1. rhombohedral SnEu3TeI6 (R3m, No. 160): r2SCAN+U, with Eu²⁺ and U = 5 eV energy position of the first unoccupied 4f state from r²SCAN+U 9.7 eV, highest filled 4f level in r2SCAN+U -0.7 eV
2. Cs2NiO3 (C2/c): r2SCAN+U crystal density 5.41 g/cm³, energy above the lowest-energy combination of other phases 104 meV per atom
3. tetragonal CoKO2 (P4/nmm, No. 129): r2SCAN+U+rVV10 volume 14 Å³/atom [observed: volume 14.36 Å³/atom (diffraction)]
4. rhombohedral MoCsCl6 (R-3m, No. 166): DFT (r2SCAN) (remark: the magnetic order is undecided) largest site-resolved magnetic moment 0.69 Bohr magnetons
5. rhombohedral TaRuAg2O6 (R-3, No. 148): DFT (r2SCAN) largest site-resolved magnetic moment 1.36 Bohr magnetons, spontaneous magnetization 0.00 T, absolute value of the spin polarization at E_F 0.0 %, energy advantage of parallel spin alignment over the best alternative arrangement -121 meV per magnetic atom
6. hexagonal CrCs3Se3 (P63/mcm, No. 193): DFT (PBE) total magnetic moment per atom 0.0 Bohr magnetons per atom
7. orthorhombic Ba2AsF (Fdd2, No. 43): r2SCAN+rVV10 calculated minimum vertical gap between the valence and conduction bands 0.91 eV
8. orthorhombic GaCo2Lu2 (Immm, No. 71): DFT (r2SCAN) volume 17 Å³/atom